When a two-dimensional crystal of ordered AlTe0.5Se0.5 is calculated with HSE06, the theoretical direct gap Eg,dir is 2.607 eV.
We ran PET-OMAD-S+D3(BJ) (machine-learned potential) on orthorhombic TaVO5 (Pmn21) ((010) biaxial strain, ε = -0.8%) and found that its mean atomic volume is 12.6 Å^3/atom. When unstrained TaVO5 (Pnma) is measured, the volume is 16.19 Å³/atom (diffraction).
We ran Tersoff (force field) on tetragonal ordered Ge0.9Si0.1 (I-4m2) (sheared by +2.25% between the [100] and [001] axes) and found that its elastic strain energy is 2.374 meV atom⁻¹ and its stress in shear is 1.511 GPa.
When WMoO6 (P4mm) is calculated with PBEsol, the theoretical direct gap Eg,dir is 0.165 eV.
We ran vdW-DF-C09 on hexagonal LuCuSn (P63mc) ((10-10) biaxial strain, ε = -0.8%) and found that its mean atomic volume is 19.7 Å^3/atom.
When InAlSb2 (P-4m2) (+1% uniaxial strain along [100], other dimensions held) is calculated with PBEsol (remark: without LO-TO splitting), the maximum zone-center phonon frequency (no LO-TO splitting) is 304 cm^-1.
We ran PET-MAD-S 1.6 (machine-learned potential) on Mg3In3Si2 (Pm) (-3.6% biaxial strain in the (001) plane) and found that its mean atomic volume is 21.5 Å^3/atom.
When rhombohedral ZrSi4N5 (R-3m) is calculated with MACE-MPA-0 (machine-learned potential), the formation energy from the elements is -0.42 eV per atom.
When trigonal Pt2CuAl6 (P-3m1) (at 6 GPa) is calculated with r2SCAN, the DOS within ~0.2 eV of EF is 0.320 states/eV per atom.
When trigonal SrAlGeH (P3m1) is calculated with r2SCAN, the a-axis length is 4.239 Å, the lattice constant c is 4.992 Å, the density is 4.024 g/cm³ and the mean distance to the closest neighbouring atom is 2.116 Å. In the lab, it shows a = 4.244 Å (powder diffraction).
When Ti2Co2GeSi (P-6) (-1.5% uniaxial strain along [0001]) is calculated with PBEsol, the DOS within ~0.4 eV of EF is 0.791 states/eV per atom, the elastic strain energy is 1.946 meV atom⁻¹ and the uniaxial stress (+ tensile, − compressive) is -2.785 GPa.
We ran MACE-MPA-0 (machine-learned potential) on MnP-type NiSi (Pnma) (-2% biaxial strain in the (010) plane) and found that its elastic strain energy is 3.595 meV atom⁻¹ and its half-trace of the in-plane stress tensor (compression negative) is -2.284 GPa.
We ran HSEsol on a two-dimensional crystal of CrNbS4 (remark: doubtful: this k-mesh is coarse for a metal) and found that its work function Φ is 6.21 eV.
When rhombohedral CoNi2TeO6 (R3) is calculated with PET-OMat-S (machine-learned potential) (remark: without LO-TO splitting), the maximum zone-center phonon frequency (no LO-TO splitting) is 645 cm^-1.
We ran GW (G0W0 from PBE) on trigonal MoSSe (P-3m1) and found that its theoretical E_gap is 0.88 eV. Experiment gives MoSSe (P3m1) an optical gap of 1.78 eV (film, 1 layer, 0 K, photoluminescence of the neutral exciton).
When orthorhombic Ti4Cr4CN7 (Amm2) is calculated with MACE-MPA-0 (machine-learned potential), the incompressibility is 177 GPa.
When BaAgFeF6 (P-31c) is calculated with r2SCAN, the highest spin magnetic moment among all atomic sites is 4.290 μB.
When trigonal ordered W0.5Mo0.5Te2 (P-3m1) is calculated with rVV10, the elastic stiffness constant C33 is 50.46 GPa, the elastic stiffness constant C44 is 16.81 GPa and the isotropic Poisson ratio (VRH) is 0.222.
We ran HSE06@PBE on InGaO3 (R3) and found that its theoretical E_gap is 3.36 eV. As measured, InGaO3 (β-Ga2O3 type, C2/m) has a band gap of 3.3 eV (approximate).
When pyrite-type platinum diarsenide is calculated with r2SCAN, the mean atomic volume is 18.1 Å^3/atom. Experiment gives it a volume of 17.70 Å³/atom (diffraction).
When rock salt lithium hydride (sheared by +3.6% between the [110] and [001] axes) is calculated with PBEsol, the mean distance to the closest neighbouring atom is 1.987 Å, the distance from hydrogen to the closest atom in its first coordination shell is 1.987 Å and the longest H–X distance (X = first-shell neighbor) is 1.987 Å.
When tetragonal KScNb2O6 (P4/mmm) is calculated with PW91, the mean atomic volume is 12.8 Å^3/atom.
We ran PBEsol on hexagonal tin antimonide (SnSb) (P6/mmm) and found that its DOS within ~0.2 eV of EF is 0.506 states/eV per atom and its avg. Fermi velocity vF is 13.65 10⁵ m/s.
When trigonal TaSi2C3 (P3m1) ((0001) biaxial strain, ε = -1.6%) is calculated with PET-MAD-S 1.6 (machine-learned potential), the mean atomic volume is 11.3 Å^3/atom.
We ran PBE+D3(BJ) on rhombohedral antimony tritelluride (Sb2Te3) (R-3m) and found that its formation energy from the elements is -0.13 eV per atom. In experiments on it, the formation enthalpy is -56.5 kJ/mol (rhombohedral, 298 K).
We ran MACE-MPA-0 (machine-learned potential) on orthorhombic Sr4BiSb (Cmcm) and found that its VRH shear modulus G is 17.79 GPa, its aggregate Young's modulus Y (VRH) is 43.78 GPa, its largest normal-mode wavenumber at the simulation cell's Brillouin-zone center is 121.7 cm^-1 and its relative energy vs. I4mm ordering is 3.922 meV atom⁻¹.
We ran GFN1-xTB (tight binding) on iridium (Ir) and found that its longitudinal wave velocity of the polycrystalline aggregate is 4.133 km/s, its vt (polycrystal) is 2.286 km/s and its Debye temperature (elastic) is 305.8 K. In experiments on it, the longitudinal speed of sound is 5.38 km/s (298 K), the transverse speed of sound is 3050 m/s (fcc) and the Debye temperature is 420 K (calorimetric, fit of specific heat).
We ran PBEsol on tetragonal thallium(I) metaphosphate (TlPO3) (P-421c) and found that its mean atomic volume is 15.9 Å^3/atom.
We ran PBEsol on orthorhombic zinc dichloride (ZnCl2) (Pnnm) and found that its mean atomic volume is 20.3 Å^3/atom. In the lab, ZnCl2 (P21/c) shows a volume of 25.10 Å³/atom (diffraction).
We ran LAK on cubic trinickel aluminide (Ni3Al) (Fm-3m) (at 3 GPa) and found that its DOS within ~0.2 eV of EF is 0.711 states/eV per atom and its avg. Fermi velocity vF is 3.043 10⁵ m/s.
When monoclinic MoPtTe4 (P2/m) is calculated with LDA (remark: doubtful: it includes the strain energy of another functional's geometry), the formation energy from the elements is -0.13 eV per atom.
We ran LAK on rhombohedral ZrSiGeC (R3m) and found that its density of states at the Fermi level is 0.263 states/eV per atom and its avg. Fermi velocity vF is 4.007 10⁵ m/s.